Calculated properties

## tetragonal ordered Ga$_{0.5}$Al$_{0.5}$Sb (P-4m2, no. 115)
DFT-PBEsol results
volume: 28.8 Å³ per atom

## AlB2-type vanadium diboride, +1.5% uniaxial deformation along [11-20]
PET-OMAD-S (machine-learned potential) results
volume: 7.7 Å³ per atom
lab value: unstrained VB2 (P6/mmm): volume = 7.82 Å³/atom (diffraction)

## InGaPAs (P3m1)
SevenNet-0 (machine-learned potential) results
volume: 24.9 Å³ per atom

## rock-salt SnAs (Fm-3m), +1% uniaxial strain along [001]
DFT-PBE results
volume: 24.6 Å³ per atom